DFT results

crystal	symmetry	case	theory	mean atomic volume [Å3/atom]	experiment
ZnPo	P63mc	-	DFT (PBEsol)	31	ZnPo (F-43m): volume = 31.39 Å³/atom (diffraction)
RbCl2	I4/mmm	ε_biax = -1.5% in the (110) plane	hybrid DFT (HSE06)	38	-
Hf2Zr4FeSn2	Amm2	-	HISS	21	-
Fe3PtPdNi7	Fmmm	-	DFT (r2SCAN)	12	-
MgAu5P	P4/mmm	-	DFT (r2SCAN)	18	-
Ge3Si2C	P3m1	-	GFN1-xTB (tight binding)	20	-
Cs4Tl4Te4SeS	P-1	ε_biax = -0.75% in the (001) plane	DFT (PBEsol)	41	-
K3AuSn4	Pmmn	-	DFT (PBEsol)	35	-
Ta8W	I4/mmm	-	DFT (PBEsol)	17	-
WMo3VC5	Amm2	uniaxial strain ε = +1% along [001]	DFT (r2SCAN)	10	-
B2 VRu	Pm-3m	uniaxial strain ε = +2.4% along [111]	DFT (PBEsol)	13	unstrained VRu (Pm-3m): volume = 13.37 Å³/atom (diffraction)
Hf5ZrZn2O2	Amm2	pressurized to 4 GPa	DFT (r2SCAN)	16	-